Crystal	Space group	Case	Functional	Remark	Result	measured
cubic Fe2IrSi	No. 216	-	DFT-r2SCAN	-	formation enthalpy -0.4 eV per atom	-
MnFeSi2	P21	-	DFT-r2SCAN	-	largest atomic magnetic moment 1.99 μB; μ_0M_s 0.81 T; spin polarization ratio at the Fermi energy (absolute value) 67 %; energy gain of the FM state over the most stable alternative spin configuration 21.2 meV per magnetic atom	-
rhombohedral Y4Ni3Pb4	No. 146	-	DFT-r2SCAN	-	net magnetic moment μ 0.0 Bohr magnetons per atom	-
orthorhombic Zr3SiO	No. 63	-	the RPA on the bulk modulus (on r2SCAN's orbitals)	-	RPA bulk modulus 163.3 GPa	-
tetragonal PbTe2	No. 140	-	r2SCAN+rVV10	-	G 18 GPa; tensile modulus 47 GPa	-
monoclinic Ca2NiWO6	No. 14	-	DFT-HSE06	-	computed minimum vertical gap between the valence and conduction bands 4.31 eV	-
tetragonal K2NaVOF5	No. 107	-	the RPA on the spins' coupling (on r2SCAN+U's orbitals)	too small to rank the orders	energy of antiparallel relative to parallel spins in the random phase approximation 0.0 meV per magnetic atom	-
hexagonal Sc5Si3	No. 193	-	DFT-r2SCAN	-	formation enthalpy -0.8 eV per atom	formation enthalpy = -719.1 kJ/mol (solute-solvent drop calorimetry at 1473 K)
defect chalcopyrite MgGa2Se4	-	-	r2SCAN+rVV10	-	G 22 GPa; tensile modulus 55 GPa	-
orthorhombic GeAsSe	No. 52	-	HSE06, with r2SCAN's spin-orbit correction	-	computed band-gap energy (Eg) in the PV cell 2.25 eV	-
tetragonal CeNbO4	-	-	DFT-r2SCAN	the magnetic order is undecided	net magnetic moment μ 0.2 Bohr magnetons per atom	-
Fe5Ga3Ge2	P4/mmm	double counting: fixed, bands: r2scan, kelvin: 600	r2SCAN+DMFT at 600 K with a fixed double counting, paramagnetic	-	DMFT bandgap Eg in the PM phase 0.0 eV; largest dynamically screened local magnetic moment along a single axis in the paramagnetic phase (DMFT) 1.85 μB; maximum instantaneous local moment along a single axis (DMFT) 2.34 μB	-
β-NaFeO2-type LiInS2	-	-	a photovoltaic cell's simulation (drift-diffusion, with HSE06's gap and AMSET on r2SCAN's bands)	-	optical-to-electrical conversion efficiency under 450 nm laser irradiation 0.00 %	-
rock-salt ScBi	No. 225	-	DFT-r2SCAN	-	net magnetic moment μ 0.0 Bohr magnetons per atom	-
trigonal NdOsBr	No. 164	(0001) surface	r2SCAN+rVV10	-	electron work function 4.6 eV	-
Ta4AlC3 MAX phase	-	-	DFT-PBEsol	-	computed electronic band gap 0.0 eV	band gap = 0 eV (β, metallic, no gap)